{"formula": "Pb6S2SeTe3", "sg": "C2/m", "case": "-0.75% biaxial strain in the (001) plane", "xc": "MN12-SX", "calculated band gap [eV]": 1.22}
{"formula": "FeCoPd6", "sg": "P4/mmm", "case": "at 2.5 GPa", "xc": "PBEsol", "lattice constant a [Å]": 3.796, "lattice constant c [Å]": 7.605, "density [g/cm³]": 11.41, "mean distance to the nearest neighbour [Å]": 2.684, "shortest distance from Co to its first shell of neighbours [Å]": 2.684, "longest distance from Co to its first shell of neighbours [Å]": 2.684}
{"formula": "LaCdPb", "sg": "P6_3mc", "xc": "HSE06", "remark": "doubtful; without LO-TO splitting", "highest zone-center phonon [cm⁻¹]": 135}
{"formula": "ordered In0.5Ga0.5As0.25Sb0.75", "sg": "R-3m", "case": "under uniaxial strain of -0.75% in the [0001] direction", "xc": "r2SCAN", "volume [Å³ per atom]": 24.6}
{"formula": "B20 CoSi", "sg": "P213", "xc": "r2SCAN", "bulk modulus [GPa]": 246, "observed": "bulk modulus 207 GPa"}
{"formula": "MgCd2Sn2O5", "sg": "Cm", "xc": "LDA", "remark": "doubtful: it includes the strain energy of another functional's geometry", "formation energy [eV per atom]": -1.63}
{"formula": "Ta7Ge", "sg": "Pm-3", "xc": "HSE06", "lowest optical phonon at the zone centre (negative if imaginary) [cm⁻¹]": 91.46}
{"formula": "ScFeC2", "sg": "Amm2", "case": "+0.8% biaxial strain in the (001) plane", "xc": "MACE-MPA-0 (machine-learned potential)", "volume [Å³ per atom]": 10.7}
{"formula": "Rh6Zn3Al2Ga", "sg": "Cmmm", "xc": "GAM", "remark": "doubtful: it includes the strain energy of another functional's geometry", "formation energy [eV per atom]": -0.80}
{"formula": "Hg3BeTe4", "sg": "R3m", "xc": "PET-OMAD-S (machine-learned potential)", "volume [Å³ per atom]": 31.4}
{"formula": "MoCu5", "sg": "P-62m", "case": "on the lattice of MoPd5", "xc": "PBEsol", "density of states within about 0.2 eV of the Fermi level [states/eV per atom]": 0.664, "shear modulus (Hill average) [GPa]": 32.79, "Young's modulus (Hill average) [GPa]": 83.14, "elastic constant C11 [GPa]": 98.96, "elastic constant C12 [GPa]": 43.24, "elastic constant C13 [GPa]": 29.08}
{"formula": "TiMo5Ge2", "sg": "P-4m2", "xc": "BLYP", "density of states within about 0.2 eV of the Fermi level [states/eV per atom]": 0.487}